Simulation summary

Compound & Space group & System & Theory & Remark & Result & experiment \\
\hline
tetragonal TlInSeCl$_{6}$ & I$\bar{4}$, tetragonal & -2.4% strain applied along the [001] axis & GW (G0W0@r²SCAN) & - & calculated band-gap energy 3.66 eV & - \\
orthorhombic BaHgZn$_{2}$Ga & Imm2, orthorhombic & P = 2 GPa & DFT-LDA & - & calculated band-gap energy 0.00 eV & - \\
trigonal NbVW & P$\bar{3}$m1, trigonal & - & r2SCAN meta-GGA & - & volumetric mass density 11.57 g/cm^3; mean NN distance 2.684 Å; unit cell dimension a 4.457 Å; lattice constant c 5.465 Å; avg. distance from V to its 14 NNs 2.905 Å; avg. distance from Nb to its 14 NNs 2.918 Å & - \\
orthorhombic MoTa$_{2}$NbC$_{4}$ & Pmmm, orthorhombic & - & GGA-PBEsol & - & Debye temperature from elastic constants 656.2 K & - \\
Ag2CuTaTe4 & P-42m & external pressure of 6 GPa & r²SCAN+D3(BJ)-ATM & - & lowest zone-centre optic mode frequency (negative when imaginary) 31.89 1/cm; mean high-frequency relative permittivity 9.546; isotropically averaged refractive index n(λ → ∞) 3.090 & - \\
orthorhombic Rh$_{2}$PtCuAl$_{4}$ & C222, orthorhombic & - & DFT-LDA & - & near-Fermi-level density of states (DOS, window half-width ≈ 0.2 eV) 0.295 states/eV per atom & - \\
CuScW2O8 & C2/c & - & GGA-PBEsol & - & formation energy per atom -2.28 eV per atom & - \\
monoclinic Sr$_{4}$SnGeO$_{8}$ & C2/m, monoclinic & - & GGA-PBEsol & - & ε(0) 19.3 & - \\
full-Heusler HfRu$_{2}$Sn & - & - & GGA-PBEsol & - & compression modulus 222 GPa & - \\
Fr2CdH4 & I4/mmm & +5.4% shear strain between [001] and [110] & r²SCAN+D3(BJ) & - & calculated E$_{g}$^dir 2.217 eV & - \\
rhombohedral ScZrPSe & R3m, rhombohedral & - & PET-MAD-S 1.6 (machine-learned potential) & without LO-TO splitting & ω$_{max}$(Γ) 373 1/cm & - \\
tetragonal LiKSTe$_{4}$ & I$\bar{4}$, tetragonal & - & HSE06 hybrid DFT & - & calculated E$_{g}$^dir 0.761 eV & - \\
AlB2-type YB2 & P6/mmm & - & DFT-LDA & - & mean atomic volume 11.5 Å³/atom & volume = 12.12 Å³/atom (diffraction) \\
rhombohedral Cs$_{2}$RbNi$_{3}$H$_{9}$ & R$\bar{3}$m, rhombohedral & - & MACE-MPA-0 (machine-learned potential) & - & Hill shear modulus 18.16 GPa; polycrystalline Young's modulus (Hill) 45.71 GPa; elastic modulus C$_{11}$ 51.35 GPa; elastic modulus C$_{12}$ 23.46 GPa; elastic modulus C$_{13}$ 10.84 GPa; elastic modulus C$_{33}$ 95.36 GPa & - \\
hexagonal CuAgBi & P6$_{3}$mc, hexagonal & in the CuInBi lattice & HSE06 hybrid DFT & - & calculated band-gap energy 0.00 eV & - \\
GaN & - & (10$\bar{1}$0) biaxial strain, ε = -1% & HSE06 hybrid DFT & - & calculated band-gap energy 3.28 eV & unstrained GaN (2H, P63mc): band gap = 3.44 eV (direct) \\